First-principles data

crystal; space group; system; theory; remark; result; experiment
La6Bi3PTe2; C2/m; -; LDA; -; computed VBM–CBM gap 0.0 eV; -
delta-potassium hexafluoroaluminate; -; input symmetry Immm; PBEsol; -; relative energy E_rel (reference: Fm-3m structure) 0.01 meV per atom; -
WMo3Te8; Imm2; -; r²SCAN+rVV10; doubtful; electron band mass 0.50 mₑ; -
Li2CN2 (lithium cyanamide); I4/mmm; (001)-plane biaxial strain: -0.5%; r2SCAN; -; mean atomic volume 12 Å3/atom; unstrained Li2CN2 (I4/mmm): volume = 11.78 Å³/atom (diffraction)